wurtzite GeC, at 4.5 GPa by GFN1-xTB (tight binding) → electron effective mass 0.37 m0
rock-salt ZrC in Fm-3m by LDA+SOC → near-Fermi-level density of states (DOS, window half-width ≈ 0.2 eV) 0.150 states/eV per atom, avg. Fermi velocity v_F 5.358 10⁵ m/s
Ta in Im-3m, -0.5% biaxial strain in the (001) plane by GGA-PBEsol → basal-plane ρλ 4.075 10⁻¹⁶ Ω m², product of resistivity and electron mean free path along the c direction 4.201 10⁻¹⁶ Ω m², strain energy 0.732 meV/atom, mean biaxial stress (tension positive) -1.282 GPa
delafossite CuScO2 in R-3m by PET-OMAD-S (machine-learned potential) → min. optical phonon freq. at Γ (imag. as negative) 116.3 cm-1
Al2 Ir1 Rh1 in P4/mmm, no. 123, lattice parameters set to RhNiAl₂ values by GGA-PBEsol → mean distance to the closest neighbouring atom 2.525 angstrom, avg. NN distance at the Ir site (8 neighbors) 2.544 angstrom
AlB2-type ZrB₂, under uniaxial strain of +1.6% in the [112̄0] direction, other dimensions fixed by GGA-PBE → near-Fermi-level density of states (DOS, window half-width ≈ 0.2 eV) 0.102 states/eV per atom, strain energy 4.342 meV/atom, longitudinal stress in uniaxial tension (+) or compression (−) 8.649 GPa
rock-salt CaO in Fm-3m by PBE+D3 → atomic volume 14 Å^3/atom; vs experiment: volume = 13.92 Å³/atom (300 K, diffraction)
wurtzite GaN in P63mc, -1% biaxial strain in the (0001) plane by GGA-PBEsol → calculated smallest direct gap 1.930 eV; vs experiment: unstrained GaN (hexagonal, P63mc): band gap = 3.5 eV (0 K)
ordered Sc₀.₅Al₀.₅N in P4/mmm, no. 123, ε_[110] = +1.2%, uniaxial by GGA-PBEsol → hole effective mass (harmonic mean over directions) 0.275 m0, shear modulus (VRH average) 174.7 GPa, aggregate Young's modulus Y (VRH) 414.8 GPa, strain energy 1.486 meV/atom, longitudinal stress in uniaxial tension (+) or compression (−) 4.067 GPa
3C-SiC in F-43m by GGA-PBEsol → calculated VBM–CBM gap 1.2 eV; vs experiment: band gap = 2.39 eV (3C, 298 K)
HgTe in F-43m by LDA → atomic volume 33 Å^3/atom; vs experiment: volume = 33.50 Å³/atom (diffraction)
Ge1 Si2 in I4̄m2, no. 119 by AM05 → calculated VBM–CBM gap 0.5 eV